Crystal, Symmetry, Case, Theory, Remark, Highest zone-center phonon frequency [cm-1], experiment
C12H9NOS2, "P21/c, #14", external pressure of 2 GPa, rVV10, doubtful: the cell isn't fully relaxed; without LO-TO splitting, 3223, -
CaCu2Al, "R-3m, #166", -, PBEsol, without LO-TO splitting, 342, -
ZnCd3SeTe3, "Amm2, #38", -, PET-MAD-S 1.6 (machine-learned potential), without LO-TO splitting, 178, -
In4AlP4Sb, "Imm2, #44", -, GFN1-xTB (tight binding), without LO-TO splitting, 368, -
ZrSn2S4Se2, "C2/m, #12", -, PET-MAD-S 1.6+D3(BJ) (machine-learned potential), without LO-TO splitting, 337, -
CO2, "P42/mnm, #136", external pressure of 4 GPa, LDA, without LO-TO splitting, 2447, "CO2 (alpha-CO2 (cubic), Pa-3): highest zone-centre phonon 2344 cm⁻¹ (film, 65 K, infrared transmission spectroscopy)"
TiBi2ScO6, "R3, #146", -, MACE-MPA-0 (machine-learned potential), doubtful: it relaxed to a cell whose proportions differ from the given one's by over 8%; without LO-TO splitting, 558, -
PtS, "P42/mmc, #131", "(001) in-plane biaxial strain of +1.5%, no out-of-plane cell relaxation", GFN1-xTB (tight binding), doubtful: it relaxed to a cell whose proportions differ from the given one's by over 8%; without LO-TO splitting, 357, -
ScNbInC, "P-3m1, #164", -, PBEsol, without LO-TO splitting, 629, -
In3PAs2, I-4m2, -, r2SCAN, without LO-TO splitting, 303, -
MgV3O8, "C2/m, #12", -, SevenNet-0 (machine-learned potential), without LO-TO splitting, 916, -
Pt2AgCu4, "R3m, #160", -, EAM (force field), without LO-TO splitting, 255, -